Calculated properties

| Formula | Symmetry | System | measured | Functional | Remark | Result |
|---|---|---|---|---|---|---|
| Fe2TiSn | P4/mmm | - | - | r2SCAN + SOC | - | MAE/V -0.047 MJ/m³; magnetocrystalline anisotropy energy -0.0090 meV per magnetic atom |
| Cu2ZnGeTe2S2 | C2 | - | - | r²SCAN | - | square root of the per-axis mean-square displacement (MSD) of Cu at 0 K 0.052 Å; square root of the per-axis mean-square displacement (MSD) of Zn at 0 K 0.049 Å; square root of the per-axis mean-square displacement (MSD) of Ge at 0 K 0.041 Å; square root of the per-axis mean-square displacement (MSD) of Te at 0 K 0.038 Å; square root of the per-axis mean-square displacement (MSD) of S at 0 K 0.050 Å |
| Ba5P3 | C2/m | - | - | HSE06 | - | calculated E_gap 0.2 eV |
| reidite (ZrSiO4) | I41/a | Nb on Zr's site, in the growth that favours it most | - | r2SCAN with HSE06 band edges | - | formation energy at the VBM for charge state +1 -2.79 eV; formation energy at the VBM for charge state 0 0.68 eV; formation energy at the VBM for charge state -1 5.86 eV |
| Mg(ClO4)2 | P21/c | - | - | r²SCAN | - | √⟨u_a²⟩ of Mg at 298 K 0.097 Å; √⟨u_b²⟩ of Mg at 298 K 0.094 Å; Mg c-axis RMS displacement at 298 K 0.107 Å; √⟨u_a²⟩ of Cl at 298 K 0.099 Å; √⟨u_b²⟩ of Cl at 298 K 0.097 Å; Cl c-axis RMS displacement at 298 K 0.100 Å |
| ScHf2Fe | Cmcm | - | - | r2SCAN + SOC | - | MAE/V 2.20 MJ/m³; magnetocrystalline anisotropy energy 1.1 meV per magnetic atom |
| K3Cu3Th2S7 | Cmcm | r2SCAN-optimized structure | optical gap 2.49 eV (at an unstated temperature, by optical spectroscopy) | G₀W₀@r2SCAN, plus r2SCAN's shift by spin-orbit coupling | - | calculated E_gap 2.7 eV |
| MgB2C2 | Cmce | C vacancy, 8f site, fractional coordinates 0, 0.08, 0.77 | - | HSE06 | further charges may be stable | ε(2+/+) − E_v 0.85 eV; E_c − ε(2+/+) 1.04 eV; ε(+/0) − E_v 1.16 eV; E_c − ε(+/0) 0.73 eV |
| HfTi3O8 | P-1 | Sm on Hf's site, in the growth that favours it most | - | r2SCAN with HSE06 band edges | - | formation energy (E_F = E_g/2) 1.78 eV |
| Ba2MgSi2O7 | P-421m | antisite Si on the Mg sublattice, under the most favorable growth conditions for the defect | - | r2SCAN with HSE06 band edges | further charges may be stable | formation energy (E_F = E_g/2) -0.65 eV |
| MgTiNiRh | F-43m | - | - | r²SCAN | - | shear modulus 25.6 GPa; tensile modulus 72.7 GPa; Poisson's ratio (μ) 0.42; universal elastic anisotropy (A_U) 39; bulk-to-shear modulus ratio 5.99 |
| Mg2MnTi3S8 | R-3m | - | - | HSE06 | - | calculated E_gap 0.8 eV |
| IrPdSb | P21/m | - | - | r²SCAN | - | Ir-site V_zz 7.18 ×10²¹ V/m²; asymmetry parameter of the electric field gradient at Ir 0.16; Ir quadrupolar coupling constant C_Q (absolute value) 142 MHz; highest-frequency Ir NQR line 71.2 MHz |
| RbFeOsP2 | I-4m2 | - | - | r²SCAN | - | Os-site V_zz 13.9 ×10²¹ V/m²; asymmetry parameter of the electric field gradient at Os 0.00; Os quadrupolar coupling constant C_Q (absolute value) 288 MHz; highest-frequency Os NQR line 144 MHz |
| Cs6I2Br3 | C2/m | - | - | r2SCAN+rVV10 | - | net spin moment 0.0 μB per atom |
| SmAuGe | P63mc | - | - | r²SCAN | - | Au-site V_zz 31.6 ×10²¹ V/m²; asymmetry parameter of the electric field gradient at Au 0.00; Au quadrupolar coupling constant C_Q (absolute value) 418 MHz; highest-frequency Au NQR line 209 MHz; Ge-site V_zz 0.75 ×10²¹ V/m² |
| LaIrGe2 | Cmcm | - | - | r²SCAN | - | Ir-site V_zz -4.03 ×10²¹ V/m²; asymmetry parameter of the electric field gradient at Ir 0.71 |
| VPd8Pt2 | C2/m | - | - | r2SCAN + SOC | - | vanadium orbital moment m_orb for the [−0.11 0 1] spin direction 0.027 μB; platinum orbital moment m_orb for the [−0.11 0 1] spin direction 0.069 μB; vanadium orbital moment m_orb for the [0.92 0 1] spin direction 0.032 μB; platinum orbital moment m_orb for the [0.92 0 1] spin direction 0.059 μB |
| La2IrZn5 | Cmcm | - | - | r²SCAN | - | Ir-site V_zz 29.4 ×10²¹ V/m²; asymmetry parameter of the electric field gradient at Ir 0.05; Ir quadrupolar coupling constant C_Q (absolute value) 579 MHz; highest-frequency Ir NQR line 290 MHz |
| Cs2PtC2(11-20)/SiO2(110) (I-42d) | - | - | - | r2SCAN+rVV10 | - | work of interfacial separation 0.98 J/m^2; interfacial dipole energy -1.49 eV |
| HfTiMn2Ir2Al2 | P-4m2 | - | - | r²SCAN | - | Ir-site V_zz 2.20 ×10²¹ V/m²; asymmetry parameter of the electric field gradient at Ir 0.99; Ir quadrupolar coupling constant C_Q (absolute value) 43.5 MHz; highest-frequency Ir NQR line 25.0 MHz |
| Bi4GeTe6S | P-3m1 | free holes | - | HSE06 + SOC | - | Seebeck coefficient at 900 K and a carrier concentration of 1e+18 cm⁻³ -35 uV/K; Seebeck coefficient at 900 K and a carrier concentration of 1e+19 cm⁻³ 3 uV/K |
| spinel Mg2GeO4 | - | Al at the Ge position, under the most favorable growth conditions for the defect | - | r2SCAN with HSE06 band edges | further charges may be stable | formation energy at the VBM for charge state 0 1.66 eV |
| MgSiAs2(001) covered by AlInAs2(001) [zincblende (100)], coincidence cell 2 | - | - | - | r2SCAN+rVV10 with dielectric-dependent hybrid r2SCAN band edges | not checked against measurements | VBO (film relative to the substrate) 0.18 eV; CBO (film relative to the substrate) -0.20 eV |
| Sc3Fe2Si3 | Cmcm | - | - | r2SCAN + SOC | - | orbital magnetic moment of iron with spins along the b axis 0.050 μB; orbital contribution to the Fe magnetic moment with spins oriented along the c axis 0.047 μB |
| Ga3Pu(BO3)4 | C2 | - | - | r²SCAN | - | magnitude of the spin contribution to the plutonium magnetic moment in the presence of SOC 4.28 μB; net spin magnetic moment including spin–orbit interaction 4.85 μB per formula unit |
| SrAuSb | P-6m2 | - | - | r2SCAN+rVV10 | - | Au-site V_zz 38.6 ×10²¹ V/m²; asymmetry parameter of the electric field gradient at Au 0.00 |
| BiSbTe2S | R3m | - | - | r2SCAN + SOC | The undoped crystal's own electrons and holes change the coefficient by 10 μV/K or more up to 10¹⁸ per cm³ at 300 K, up to 10¹⁹ at 600 K and up to 10²⁰ at 900 K, and the second set's often at heavier doping and lower temperature too. Those values hang on the gap, and on giving electrons and holes the same relaxation time. r2SCAN usually makes a gap too narrow. HSE06 gives these bands a gap of 0.05 eV | thermopower S (undoped, T = 600 K) -29 uV/K; thermopower S (undoped, T = 900 K) -10 uV/K |
| BiRhSe | P213 | - | - | GW (G₀W₀@r2SCAN) | - | calculated minimum direct energy gap 0.93 eV; calculated E_gap with SO coupling 0.48 eV; calculated minimum direct band gap with spin-orbit coupling 0.86 eV |
| V4ZnC2Sb | P-6m2 | - | - | r²SCAN | - | paramagnetic Curie temperature θ_p 7.7 K |
| BaGe2P2 | P42mc | Ge vacancy, site 4e at 0.17 0.5 0.62 | - | DD-RSH-CAM | - | ε(2+/+) − E_v 0.29 eV |
| Li2GeO3 | Cmc21 | Li on Ge's site, in the growth that favours it most | - | r2SCAN with HSE06 band edges | - | formation energy at the VBM for charge state 0 3.09 eV; formation energy at the VBM for charge state -1 6.09 eV; formation energy at the VBM for charge state -2 10.17 eV; formation energy at the VBM for charge state -3 15.14 eV |